Computed values

Ga2AlPAs2 (Cm); PBEsol; calculated direct gap E_g,dir 1.251 eV
LiAsF4 (C2/m); r2SCAN+D3(BJ); calculated direct gap E_g,dir 3.451 eV
LaYGa2O6 (I-42m), lattice parameters set to LaYAl2O6 values; PBEsol; calculated direct gap E_g,dir 3.567 eV
defect stannite zinc indium selenide; PBE; calculated direct gap E_g,dir 0.845 eV; vs expt.: ZnIn2Se4 (I-42m): band gap = 1.82 eV (film, 293 K, optical absorption)
ZnHfO3 (Cm); r2SCAN; calculated direct gap E_g,dir 3.460 eV
TiSiC2 (P3m1), on the lattice of HfSiC2; PW91; calculated direct gap E_g,dir 1.372 eV
cinnabar-type mercury(II) telluride, +2% (0001) biaxial strain; GW (G0W0 from PBEsol); calculated direct gap E_g,dir 1.347 eV; vs expt.: unstrained HgTe (zincblende, F-43m): band gap = 0.0 eV (298 K, zero-gap, direct)
KBe2BO3H2 (R32); HSE06@PBE; calculated direct gap E_g,dir 6.317 eV
CaPbTi2O6 (I4mm); PBE; calculated direct gap E_g,dir 2.364 eV
Mg3SeTe2 (Imm2), +1.5% (010) biaxial strain; HSE06@PBE; calculated direct gap E_g,dir 2.966 eV
PbSn3O8 (Cmmm); HSE06; calculated direct gap E_g,dir 1.838 eV
SiGe (R-3m); HSE06@PBE; calculated direct gap E_g,dir 1.585 eV
LiAgS2 (Pnnm); revPBE; calculated direct gap E_g,dir 0.855 eV
CdSnO3 (Cm), +1% biaxial strain in the (100) plane; HSE06@PBE; calculated direct gap E_g,dir 1.780 eV; vs expt.: unstrained CdSnO3 (Pnma): band gap = 3.0 eV (powder)
rock-salt lead monotelluride, ε_[001] = +1.5%, uniaxial; WC+SOC; calculated direct gap E_g,dir 0.233 eV; vs expt.: unstrained PbTe (rocksalt, Fm-3m): smallest direct gap = 0.32 eV (300 K, direct)
Ba2HfO4 (I4/mmm), at a pressure of 4 GPa; PBE; calculated direct gap E_g,dir 3.628 eV
HfSnSi2O8 (I-4m2); r2SCAN; calculated direct gap E_g,dir 3.677 eV
KSr2AsI2 (P-6m2); HSE06@PBE; calculated direct gap E_g,dir 1.694 eV
rutile iron difluoride; PBEsol; calculated direct gap E_g,dir 0.219 eV
Li3InF6 (Fm-3m); PBEsol; calculated direct gap E_g,dir 4.946 eV
NiAs-type beryllium selenide; GW (G0W0 from LDA); calculated direct gap E_g,dir 3.127 eV; vs expt.: BeSe (zincblende, F-43m): smallest direct gap = 5.5 eV (direct gap at zone centre)
PbBr2 (plumbous bromide) (Pnma); HSE06@PBE; calculated direct gap E_g,dir 3.362 eV
SnSiO4 (Cmmm), +0.8% biaxial strain in the (100) plane; HSE06@PBE; calculated direct gap E_g,dir 3.516 eV
perovskite potassium zinc trifluoride, uniaxial strain ∥ [001]: +2%, transverse dimensions constant; GW (G0W0 from PBE); calculated direct gap E_g,dir 8.705 eV